Computed values

[DFT-PBE] Ga3InO6 (R3): calculated energy band gap = 2.23 eV; vs observed: In0.5Ga1.5O3 (alloy, monoclinic beta-Ga2O3 type (dominant), C2/m): band gap 4.55 eV (film)
[hybrid DFT (HSE06)] ZrSiSe (P4/nmm): calculated energy band gap = 0.00 eV
[DFT-PBE] gallite (GaCuS2), (110) surface, 7.6 Å film: calculated energy band gap = 1.26 eV; vs observed: bulk GaCuS2 (I-42d): band gap 2.4 eV
[HSE06@PBE] (010) Al2GeSiO7 surface (Cm), 7.9 Å film: calculated energy band gap = 4.73 eV